{"formula": "Fe4Ni5Zn", "sg": "Pmmm", "xc": "r²SCAN", "remark": "the magnetic order is undecided", "largest local moment [μ_B]": 3.02, "magnetic polarization J [T]": 1.50, "unsigned degree of spin polarisation at EF [%]": 47, "energy of the lowest non-ferromagnetic order relative to the ferromagnetic state [meV per magnetic atom]": 3}
{"formula": "Mn2GaPaO6", "sg": "R3", "xc": "r²SCAN", "largest local moment [μ_B]": 4.20, "magnetic polarization J [T]": 0.00, "energy of the lowest non-ferromagnetic order relative to the ferromagnetic state [meV per magnetic atom]": -16}
{"formula": "MgV4O10", "sg": "P-1", "xc": "r²SCAN+U", "largest local moment [μ_B]": 0.67, "magnetic polarization J [T]": 0.00, "energy of the lowest non-ferromagnetic order relative to the ferromagnetic state [meV per magnetic atom]": -5}
{"formula": "VMoO5", "sg": "P4/n", "xc": "r²SCAN+U+rVV10", "largest local moment [μ_B]": 0.67, "magnetic polarization J [T]": 0.00, "energy of the lowest non-ferromagnetic order relative to the ferromagnetic state [meV per magnetic atom]": -8, "expt.": "ordered moment 0.41 μB (for V, 2 K, neutron powder diffraction)"}
{"formula": "Y2CoRu3", "sg": "R-3m", "xc": "r²SCAN", "largest local moment [μ_B]": 1.60, "magnetic polarization J [T]": 0.09, "unsigned degree of spin polarisation at EF [%]": 29, "energy of the lowest non-ferromagnetic order relative to the ferromagnetic state [meV per magnetic atom]": 29}
{"formula": "tetragonal PbVO3", "xc": "r²SCAN+U", "largest local moment [μ_B]": 0.71, "magnetic polarization J [T]": 0.00, "energy of the lowest non-ferromagnetic order relative to the ferromagnetic state [meV per magnetic atom]": -16}
{"formula": "Sc4Zn", "sg": "I4/mmm", "xc": "r²SCAN", "remark": "the magnetic order is undecided", "largest local moment [μ_B]": 0.61, "magnetic polarization J [T]": 0.28, "unsigned degree of spin polarisation at EF [%]": 13, "energy of the lowest non-ferromagnetic order relative to the ferromagnetic state [meV per magnetic atom]": -1}
{"formula": "V2Mn3Al", "sg": "P-3m1", "xc": "r²SCAN", "largest local moment [μ_B]": 3.02, "magnetic polarization J [T]": 0.59, "unsigned degree of spin polarisation at EF [%]": 57}
{"formula": "RaCaCu2O4", "sg": "P4/mmm", "xc": "r²SCAN+U", "largest local moment [μ_B]": 0.53, "magnetic polarization J [T]": 0.00, "energy of the lowest non-ferromagnetic order relative to the ferromagnetic state [meV per magnetic atom]": -119}
{"formula": "Mo3Cr2MnB4", "sg": "Pm", "xc": "r²SCAN", "largest local moment [μ_B]": 2.75, "magnetic polarization J [T]": 0.00, "unsigned degree of spin polarisation at EF [%]": 0.00, "energy of the lowest non-ferromagnetic order relative to the ferromagnetic state [meV per magnetic atom]": -31}
{"formula": "CuNi3O6", "sg": "R3", "xc": "r²SCAN", "largest local moment [μ_B]": 1.33, "magnetic polarization J [T]": 0.13, "unsigned degree of spin polarisation at EF [%]": 100, "energy of the lowest non-ferromagnetic order relative to the ferromagnetic state [meV per magnetic atom]": -24}
{"formula": "Sc9In3O2", "sg": "P-3m1", "xc": "r²SCAN", "largest local moment [μ_B]": 0.28, "magnetic polarization J [T]": 0.16, "unsigned degree of spin polarisation at EF [%]": 11, "energy of the lowest non-ferromagnetic order relative to the ferromagnetic state [meV per magnetic atom]": 4}
{"formula": "V3Sn", "sg": "Cmcm", "xc": "r²SCAN", "largest local moment [μ_B]": 1.34, "magnetic polarization J [T]": 0.10, "unsigned degree of spin polarisation at EF [%]": 24, "energy of the lowest non-ferromagnetic order relative to the ferromagnetic state [meV per magnetic atom]": -41}
{"formula": "YFe4Al", "sg": "F-43m", "xc": "r²SCAN", "largest local moment [μ_B]": 2.64, "magnetic polarization J [T]": 1.21, "unsigned degree of spin polarisation at EF [%]": 49, "energy of the lowest non-ferromagnetic order relative to the ferromagnetic state [meV per magnetic atom]": 19}
{"formula": "Ba2Al", "sg": "C2/m", "xc": "r²SCAN", "remark": "the magnetic order is undecided", "largest local moment [μ_B]": 0.11, "magnetic polarization J [T]": 0.05, "unsigned degree of spin polarisation at EF [%]": 54}
{"formula": "Co5Ni4", "sg": "I4/mmm", "xc": "r²SCAN", "largest local moment [μ_B]": 1.98, "magnetic polarization J [T]": 1.45, "unsigned degree of spin polarisation at EF [%]": 70, "energy of the lowest non-ferromagnetic order relative to the ferromagnetic state [meV per magnetic atom]": 107}